compound, space group, system, theory, result, measured
VO2(B), "C2/m, #12", -, r²SCAN+U+rVV10, incompressibility 185 GPa, "VO2 (C2/m): bulk modulus 129.1 GPa (nanostructure, X-ray diffraction in a diamond anvil cell)"
GeSbTe2Se, "Cmc2_1, #36", "neutral germanium vacancy, μ_Ge at the Ge-rich limit", r²SCAN+rVV10, formation energy E_f 0.97 eV, -
NaKSi2O5, "P2_1/c, #14", -, DFT (r2SCAN), crystallographic density Dx 2.70 g/cm3; decomposition energy (negative if stable) -7 meV atom⁻¹; cohesive energy 5.57 eV/atom, -
Sm3Hg5Cd, P63/mcm, -, DFT (r2SCAN), mean atomic volume 24.9 Å^3/atom, -
Sn2ZrO6, "P-31m, #162", interstitial sulfur, "the study of a defect (r²SCAN, against HSE06's band edges)", E_f(defect) at EF = (EV + EC)/2 for the most favorable chemical potentials 1.87 eV; interstitial formation energy at mid-gap (elemental reference) 1.87 eV, -
Cu3AsTe4, "I-42m, #121", -, DFT (PBEsol), incompressibility 60 GPa, -
Sb2OSe2, P4/nmm, -, r²SCAN+rVV10, crystallographic density Dx 6.29 g/cm3; decomposition energy (negative if stable) 96 meV atom⁻¹; cohesive energy 3.35 eV/atom, -
GaNdSb2, "I-42d, #122", -, r²SCANh, crystallographic density Dx 7.12 g/cm3; decomposition energy (negative if stable) 89 meV atom⁻¹, "GaNdSb2 (tetragonal, I41/amd): density 7.209 g/cm³ (single crystal, calculated from X-ray cell)"
BeAlSiO4(OH), P21/c, -, DFT (r2SCAN), incompressibility 158 GPa, "bulk modulus 159 GPa (euclase, single crystal, isothermal, pressure derivative assumed 4, static compression)"
BiMg2O4, C2/m, -, QSGW with the vertex, Eg (QSGW with vertex corrections) 1.65 eV; lowest direct QP bandgap (QSGW incl. vertex correction) 2.51 eV, -
α-V2Zn3O8, -, -, DFT (r2SCAN), mean atomic volume 11.1 Å^3/atom, -
monoclinic Mo3Gd2O12, -, (010) slab, DFT (r2SCAN), surface energy γ 0.49 J/m^2, -